In3AlNSb3 [Cm, no. 8] by DFT (PBEsol) => lowest zone-center optical phonon frequency (negative if imaginary) 15.04 cm⁻¹
Ga5AlP2Sb4 [P3m1, no. 156] by DFT (PBEsol) => lowest zone-center optical phonon frequency (negative if imaginary) 30.85 cm⁻¹
lutetium indium gallium nitride (Lu2In3Ga3N8) [P3m1, no. 156], in the Sc2In3Ga3N8 lattice by hybrid DFT (HSE06) => lowest zone-center optical phonon frequency (negative if imaginary) 31.83 cm⁻¹
Ge3Sn6C [R3m, no. 160], at 1.5 GPa by PET-OMAD-S (machine-learned potential) => lowest zone-center optical phonon frequency (negative if imaginary) 24.33 cm⁻¹
CdInNO [Pmc2_1, no. 26], in the ZnInNO lattice by PBEsol+U+D4 => lowest zone-center optical phonon frequency (negative if imaginary) 18.71 cm⁻¹
calcium niobium selenide (Ca4Nb2Se9) [P6_3/m, no. 176] by DFT (PBEsol) => lowest zone-center optical phonon frequency (negative if imaginary) -89.66 cm⁻¹
dhcp Pd, uniaxial strain ∥ [11-20]: +1.6%, transverse dimensions constant by MEAM (force field) => lowest zone-center optical phonon frequency (negative if imaginary) 60.75 cm⁻¹
YAP (YAlO3), uniaxial strain ∥ [100]: +2.4%, transverse dimensions constant by r2SCAN+D3(BJ) => lowest zone-center optical phonon frequency (negative if imaginary) 129.9 cm⁻¹, orientationally averaged electronic relative permittivity εr,∞ 3.833, directionally averaged long-wavelength refractive index 1.958; vs measured: unstrained YAlO3 (Pnma): refractive index = 1.96; unstrained YAlO3 (orthorhombic distorted perovskite (Pbnm), Pnma): electronic permittivity = 3.625 (single crystal, along b, 300 K, spectroscopic ellipsometry)